Calculated properties

Within r²SCAN, Au3BiSe4 (I-42m) is found to have a ΔE_f of 0.02 eV atom⁻¹.

Ba3SrGe2Te8 (#6) was studied in SG4, where its ΔE_f equals -0.97 eV atom⁻¹.

In2Ga5P3Bi4 (#160) was studied in DFT-LDA (remark: doubtful: it includes the strain energy of another functional's geometry), where its ΔE_f equals -0.06 eV atom⁻¹.

the Ni-Zn-Ga compound Ni3Zn3Ga (#166) was studied in rev-vdW-DF2, where its ΔE_f equals -0.25 eV atom⁻¹.

MgRu2Ge2 (magnesium ruthenium germanide) (#139) was studied in HSE, where its ΔE_f equals -0.35 eV atom⁻¹.

Ba2HgSOBr2 (#8) was studied in r2SCAN+D3(BJ) (remark: doubtful: it includes the strain energy of another functional's geometry), where its ΔE_f equals -2.06 eV atom⁻¹.

Within GGA-PBEsol, calcium thioaluminate (CaAl2S4) (#111) is found to have a ΔE_f of -1.31 eV atom⁻¹.

Au4SnSiBi4 (Pm) was studied in PET-OMAD-S (machine-learned potential), where its ΔE_f equals 0.02 eV atom⁻¹.

Ba2CrNbSO5 (#107) was studied in GGA-PBEsol (remark: not the ground state), where its ΔE_f equals -2.44 eV atom⁻¹.

TiRu (Cmmm) was studied in optB88-vdW (remark: doubtful: it includes the strain energy of another functional's geometry), where its ΔE_f equals -0.42 eV atom⁻¹. Measurements on TiRu (Pm-3m) find a formation enthalpy of -154 kJ/mol (calorimetry).

Within GGA-PBEsol, the Lu-Ti-Al compound LuTiAl6 (#123) is found to have a ΔE_f of -0.41 eV atom⁻¹.

Within r²SCAN, Na2InGaH4 (sodium indium gallium hydride) (#38) is found to have a ΔE_f of -0.15 eV atom⁻¹.

Ge5C (#4) was studied in GGA-PBEsol, where its ΔE_f equals 0.48 eV atom⁻¹.

Cd3MgS3Te (#156) was studied in r²SCAN, where its ΔE_f equals -0.93 eV atom⁻¹.

Y2TiRh3 (P4/mmm) was studied in SCAN+rVV10 (remark: doubtful: it includes the strain energy of another functional's geometry), where its ΔE_f equals -0.89 eV atom⁻¹.

TiTa4NbC6 (titanium tantalum niobium carbide) (#156) was studied in r²SCAN, where its ΔE_f equals -0.80 eV atom⁻¹.

Within HSE, NbTaB2 (Pmc21) is found to have a ΔE_f of -0.94 eV atom⁻¹.

CaAu5Zn (I-4m2) was studied in HSE, where its ΔE_f equals -0.42 eV atom⁻¹.

Within DFT-LDA, Ag2CuRu (P4mm) is found to have a ΔE_f of 0.33 eV atom⁻¹.

the Ag-In compound AgIn3 (#123) was studied in SG4, where its ΔE_f equals -0.01 eV atom⁻¹.

Within r²SCAN, Cd3HgZnSTe4 (#8) is found to have a ΔE_f of -0.51 eV atom⁻¹.

AuSnSb (P3m1) was studied in vdW-DF-cx, where its ΔE_f equals -0.01 eV atom⁻¹.

Within r²SCAN, TaNb2RuN4 (tantalum niobium ruthenium nitride) (#156) is found to have a ΔE_f of -0.74 eV atom⁻¹.

the Mg-La-Ag compound MgLaAg2 (#166) was studied in TPSS, where its ΔE_f equals -0.24 eV atom⁻¹.

Within optB88-vdW, Rb4AuBr2Cl (#10) (remark: doubtful: it includes the strain energy of another functional's geometry) is found to have a ΔE_f of -1.67 eV atom⁻¹.

Sn2TiS6 (tin titanium sulfide) (#12) was studied in PET-OMat-S (machine-learned potential) (remark: doubtful: it includes the strain energy of another functional's geometry), where its ΔE_f equals -0.63 eV atom⁻¹.

Within GGA-PBEsol, KRb3Sr4As4 (potassium rubidium strontium arsenide) (#107) is found to have a ΔE_f of -0.77 eV atom⁻¹.

BaSr3SSe3 (#47) was studied in PET-MAD-S 1.6 (machine-learned potential), where its ΔE_f equals -2.41 eV atom⁻¹.

TaNbWC2 (tantalum niobium tungsten carbide) (#10) was studied in GGA-PBEsol, where its ΔE_f equals -0.47 eV atom⁻¹.

LaYIn2S6 (Pmn21) was studied in mBEEF, where its ΔE_f equals -1.48 eV atom⁻¹.

Within GGA-PBEsol, Ru3As10P2 (#2) is found to have a ΔE_f of -0.22 eV atom⁻¹.

Within r2SCAN+rVV10, SrZnO2 (Cmcm) is found to have a ΔE_f of -2.37 eV atom⁻¹.